How well do first-principles methods describe Na3VB6O13 (P212121)?

### Volume
| source | value | notes |
|---|---|---|
| r2SCAN+D4 | 10.42 Å³/atom | calculated |
| vdW-DF3-opt2 | 10.55 Å³/atom | calculated |
| r2SCAN+rVV10 | 10.29 Å³/atom | calculated |
| r2SCAN0 | 10.42 Å³/atom | calculated |
| DFT-r2SCAN | 10.53 Å³/atom | calculated |
| revTPSS | 11 Å³/atom | calculated |
| rev-vdW-DF2 | 10.67 Å³/atom | calculated |
| HSEsol | 10.52 Å³/atom | calculated |
| optB88-vdW | 10.61 Å³/atom | calculated |
| r2SCAN+D3 | 10.32 Å³/atom | calculated |
| DFT (LDA) | 10.05 Å³/atom | calculated |
| HSE06+D3 | 10.32 Å³/atom | calculated |
| DFT-PBEsol | 10.73 Å³/atom | calculated |
| optB86b-vdW | 10.6 Å³/atom | calculated |
| lab | 10.77 Å³/atom | 273 K, diffraction |